Au5CuSn6 [P-3m1] was studied in SevenNet-0 (machine-learned potential) (remark: without LO-TO splitting), where its highest-frequency Γ mode without LO–TO splitting equals 157 cm^-1. rhombohedral LaAlO3 [R-3c] (+3% biaxial strain in the (11-20) plane) was studied in GGA-PBEsol (remark: without LO-TO splitting), where its highest-frequency Γ mode without LO–TO splitting equals 707 cm^-1. Ag2ClI [P3m1] was studied in PET-MAD-S 1.6 (machine-learned potential) (remark: without LO-TO splitting), where its highest-frequency Γ mode without LO–TO splitting equals 182 cm^-1. Within SevenNet-l3i5 (machine-learned potential), VTaNbC3 [I4mm] (remark: without LO-TO splitting) is found to have a highest-frequency Γ mode without LO–TO splitting of 762 cm^-1. CoNi2Cu [P-6m2] was studied in PET-OMat-S (machine-learned potential) (remark: without LO-TO splitting), where its highest-frequency Γ mode without LO–TO splitting equals 290 cm^-1. Co2PtSi6 [P-3m1] was studied in PET-OMat-S (machine-learned potential) (remark: without LO-TO splitting), where its highest-frequency Γ mode without LO–TO splitting equals 380 cm^-1. Within r²SCAN, Ba2PbSnO6 [Fm-3m] (remark: without LO-TO splitting) is found to have a highest-frequency Γ mode without LO–TO splitting of 721 cm^-1. ScInN2 [P4/mmm] (-1% [001] uniaxial strain) was studied in PET-MAD-S 1.6 (machine-learned potential) (remark: without LO-TO splitting), where its highest-frequency Γ mode without LO–TO splitting equals 539 cm^-1. ScZnAlO4 [R3m] (+1% biaxial strain parallel to (0001)) was studied in PET-OMAD-S (machine-learned potential) (remark: without LO-TO splitting), where its highest-frequency Γ mode without LO–TO splitting equals 689 cm^-1. Within GFN1-xTB (tight binding), SnSi4C5 [P3m1] (-0.8% biaxial strain parallel to (0001)) (remark: without LO-TO splitting) is found to have a highest-frequency Γ mode without LO–TO splitting of 872 cm^-1. Within GFN1-xTB (tight binding), AgCuHgI4 [P222] (remark: without LO-TO splitting) is found to have a highest-frequency Γ mode without LO–TO splitting of 177 cm^-1. Within GGA-PBEsol, C15 NaPt2 [Fd-3m] (at 2.5 GPa) (remark: without LO-TO splitting) is found to have a highest-frequency Γ mode without LO–TO splitting of 258 cm^-1. Experimentally, CdTe (F-43m) has a highest zone-centre phonon of 141 cm⁻¹ (Raman scattering). wurtzite CdTe was studied in DFT-LDA (remark: without LO-TO splitting), where its highest-frequency Γ mode without LO–TO splitting equals 151 cm^-1. PbSi3C2Ge2 [Cm] was studied in MACE-MPA-0 (machine-learned potential) (remark: without LO-TO splitting), where its highest-frequency Γ mode without LO–TO splitting equals 662 cm^-1. Within GGA-PBEsol, Pd2Si [Fm-3m] (remark: without LO-TO splitting) is found to have a highest-frequency Γ mode without LO–TO splitting of 326 cm^-1. Ca2LaRuO6 [R-3] was studied in SevenNet-l3i5 (machine-learned potential) (remark: without LO-TO splitting), where its highest-frequency Γ mode without LO–TO splitting equals 659 cm^-1.